When a neutral Zn vacancy defect (site 3 of 3) in MgZn5O6 (#3) (24-atom simulation cell) is calculated with r2SCAN, the net μ_spin per cell is 2 Bohr magnetons and the maximum spin magnetic moment on a single atom is 0.370 Bohr magnetons.

We ran r²SCAN+SOC on a neutral Cu antisite on the Ag site (site 2 of 4) in Ag7Cu2 (#12) (27-atom simulation cell) (remark: doubtful) and found that its density of states within about 0.4 eV of the Fermi energy is 0.251 states/eV per atom.

When Co substituting for Ag in AgInSe2 (R-3m) (1 in 7) is calculated with HSE06 (remark: doubtful: it includes the strain energy of another functional's geometry), the substitutional energy is 1.19 eV.

We ran r2SCAN on Ni5ZnAl2 (#65) and found that its density of states within about 0.4 eV of the Fermi energy is 0.428 states/eV per atom.

We ran rVV10 on Sn substituting for In in Np2Pd2In (P4/mbm) (1 in 6) (remark: not the ground state; doubtful: it includes the strain energy of another functional's geometry) and found that its substitutional energy is -0.84 eV.

We ran HSE12s on a neutral As vacancy defect (site 2 of 3) in Y6PAs5 (#12) (36-atom simulation cell) and found that its density of states within about 0.4 eV of the Fermi energy is 0.154 states/eV per atom.

When an As substitutional on S (next to 1 Hf and 2 Sn) in Hf2NbSnS8 (#10) (1/16 substitution) is calculated with r²SCAN+D3(BJ), the density of states within about 0.4 eV of the Fermi energy is 0.201 states/eV per atom.

We ran vdW-DF3-opt2 on IrRhSn (Pnma) (remark: doubtful: it includes the strain energy of another functional's geometry) and found that its E_f is -0.15 eV per atom.

When a neutral H interstitial in Ta6W5Ru (#71) (24-atom simulation cell) is calculated with HSE06, the density of states within about 0.4 eV of the Fermi energy is 0.426 states/eV per atom.

We ran HSE06 on an In substitutional on Sn in ScFe2SnO6 (#146) (1/4 substitution) (remark: doubtful: the cells may be in different spin or electronic states, so their differences needn't come from the stated change) and found that its net μ_spin per cell is 3 Bohr magnetons.

We ran HSE06 on a Ru substitutional on Ti in anatase titanium dioxide (#141) (1/10 substitution) and found that its substitutional energy is 7.34 eV.

When PuAl4 (Imma) is calculated with LDA (remark: not the ground state), the theoretical bandgap is 0.00 eV.

When the Rb2CdZn2S4 (010) surface (#12) (t_film = 3.9 Å) is calculated with LDA (remark: doubtful: it includes the strain energy of another functional's geometry), the surface energy per unit area is 0.50 J/m^2.

When SrCu2As2 (#129) is calculated with PBEsol, the density of states within about 0.2 eV of the Fermi energy is 0.338 states/eV per atom.

When La2CoPdC (#123) is calculated with r2SCAN, the density of states within about 0.4 eV of the Fermi energy is 0.487 states/eV per atom, the modulus of rigidity (Hill average) is 36.13 GPa, the VRH-averaged elastic modulus E is 96.86 GPa, the elastic tensor component C11 is 175.1 GPa, the elastic tensor component C12 is 63.64 GPa and the elastic tensor component C13 is 37.34 GPa.

When VW2 (#139) is calculated with LDA, the mean atomic volume is 14.5 A^3/atom.

When Pb2TiSnO6 (#107) is calculated with PBEsol (remark: doubtful: the cell and its end members may not have kept one structure), the energy relative to the composition-weighted average of PbTiO3 and PbSnO3 in their P4mm forms is 3.214 meV per atom.

We ran r²SCAN+rVV10 on a neutral Ne interstitial in AgAl (#11) (32-atom host supercell, Ag-rich regime) (remark: doubtful: it includes the strain energy of another functional's geometry) and found that its formation energy is 4.03 eV.

We ran r²SCAN+rVV10 on a neutral Fe vacancy defect in ordered ReO3-type FeZrF6 (32-atom simulation cell) and found that its spin polarisation in the vicinity of the Fermi level is -100 %, its net μ_spin per cell is 14 Bohr magnetons and its maximum spin magnetic moment on a single atom is 4.032 Bohr magnetons.

When a Zn substitutional on Bi in Ba2BiNbO6 (#12) (1/4 substitution) is calculated with r2SCAN, the theoretical maximum bandgap in the neighbourhood of the Fermi energy is 2.268 eV and the theoretical E_gap (HOMO-LUMO) is 0.000 eV. Experiment gives Ba2BiNbO6 (double perovskite, R-3) a band gap of 2.8 eV (film, 300 K, UV-vis-NIR absorption).

When SrPtGa (#187) is calculated with PET-OMAD-S (machine-learned potential), the bulk modulus is 65 GPa.

When a P substitutional on Se (site 1 of 4) in TaMoS2Se2 (#156) (1/12 substitution) is calculated with r²SCAN+D3(BJ), the substitutional energy is 1.42 eV.

When a neutral Nb vacancy (site 3 of 5) in Nb14VPt (P4/mmm) (32-atom cell, from the pure elements) is calculated with PET-OMat-S (machine-learned potential), the formation energy is 2.15 eV.

When Hf3Zr4TaN8 (R-3m) is calculated with r²SCAN+SOC, the density of states within about 0.4 eV of the Fermi energy is 0.317 states/eV per atom.

When the (10-10) surface of Pb2Sn2S3Se (R-3m) (3.6 Å film) is calculated with HSE06, the theoretical bandgap is 0.80 eV.

We ran PET-OMat-S (machine-learned potential) on P substituting for S in UOS (P4/nmm) (1 in 8) and found that its substitutional energy is 1.55 eV.

We ran PBEsol on a neutral As vacancy defect (next to 4 Mg) in CsMg2Cd2As3 (#99) (vs. pure elements, 32 atoms/cell) and found that its formation energy is 2.88 eV.

When the Sr5Ga2 (001) surface (#15) (t_film = 4.0 Å) is calculated with HSE06, the theoretical bandgap is 0.00 eV.

When the ordered Ta2W0.5Mo2.5 (110) surface (#123) (t_film = 6.8 Å) is calculated with r2SCAN, the ⟨dNN⟩ is 2.721 Å, the distance between the top and bottom atomic planes of the slab is 4.536 Å and the minimum atomic pair distance r_min is 2.629 Å.

When a neutral S vacancy defect (site 5 of 6) in TiSn3S6Te2 (#156) (36-atom simulation cell) is calculated with r²SCAN+D3(BJ), the density of states within about 0.4 eV of the Fermi energy is 0.262 states/eV per atom.

We ran evGW@r²SCAN on ordered YSc1.5Al0.5N3 (#6) and found that its theoretical maximum bandgap in the neighbourhood of the Fermi energy is 0.949 eV and its theoretical E_gap (HOMO-LUMO) is 0.949 eV.

We ran PET-MAD-S 1.6 (machine-learned potential) on ordered LaPtSi0.5Ge1.5 (#38) and found that its modulus of rigidity (Hill average) is 40.03 GPa, its VRH-averaged elastic modulus E is 104.7 GPa, its highest Γ-point phonon frequency of the simulation cell is 330.0 cm-1, its energy relative to the composition-weighted average of LaPtGe2 and LaPtSi2 in their Cmcm forms is 23.65 meV per atom, its Poisson's ratio from the Hill-averaged bulk and shear moduli is 0.307 and its polycrystalline longitudinal elastic wave velocity vl is 3.975 km/s.